DFT results

Bi2Pd5Sr (Immm, orthorhombic), (001) surface, 11.5 Å thick film / r2SCAN / mean distance to the nearest neighbour: 2.750 Å / distance between the film's outermost nuclei: 11.08 Å / shortest distance between two atoms: 2.673 Å
Pd2PtY3Mg3 (P-62m, hexagonal) / PBEsol / lowest optical phonon at the zone centre (negative if imaginary): 82.34 cm⁻¹
Ti2Co3Ir2Pt (C2/m) / optB88-vdW / volume: 13.3 Å³/atom
TaMo7 (R-3m) / EAM (force field) / lowest optical phonon at the zone centre (negative if imaginary): 128.2 cm⁻¹
ZnCa3Sr (Cm, monoclinic) / MACE-MPA-0 (machine-learned potential) / bulk modulus: 19 GPa
PdF4 (Cmce, orthorhombic) / rev-vdW-DF2 / density of states within about 0.2 eV of the Fermi level: 0.542 states/eV per atom
Y2SrF8 (P4/mmm, tetragonal) / B3PW91 / calculated widest gap near the Fermi level: 9.312 eV / calculated gap between filled and empty levels: 9.312 eV
CoWZrSi2 (I-4m2, tetragonal) / r2SCAN / density of states within about 0.4 eV of the Fermi level: 0.608 states/eV per atom / spin polarisation near the Fermi level: -14.98 % / largest spin moment on one atom: 1.565 μB
VYGe (P4/nmm, tetragonal), (100) surface, 5.8 Å thick film / LDA / density of states within about 0.2 eV of the Fermi level: 1.362 states/eV per atom / largest spin moment on one atom: 0.000 μB
GaAgO2 (Pna21, orthorhombic), (010) surface, 10.6 Å thick film / PBEsol / ionization energy: 6.44 eV
ZnHg2SeTe2 (Cm, monoclinic) / PBEsol+D3 (remark: doubtful: it includes the strain energy of another functional's geometry) / formation energy: -0.17 eV/atom
Cs2K2ZnBiSb (R3m) / PBEsol / formation energy: -0.38 eV/atom
TiAl3-type InPd3 (I4/mmm, tetragonal), point defect Cd_In, substituted fraction x = 1/8 / r2SCAN / lattice constant a: 4.124 Å / lattice constant c: 7.513 Å / mean distance from the doped site to its 12 nearest neighbours: 2.836 Å / change in volume per atom: -0.076 %
W2Ta5 (R-3m, rhombohedral), (0001) surface, 6.5 Å thick film / EAM (force field) / surface energy: 2.72 J/m2
Al2SrH2 (P-3m1, trigonal) / PET-MAD-S 1.6 (machine-learned potential) / volume: 16.7 Å³/atom; vs experiment: volume = 16.75 Å³/atom (diffraction)
PtIr9W2 (P4/mmm, tetragonal), point defect W_Ir^0 (site 3 of 4), 48-atom supercell / r2SCAN / mean outward shift of the defect site's first shell of neighbours: 0.003 Å / largest shift of a host atom: 0.031 Å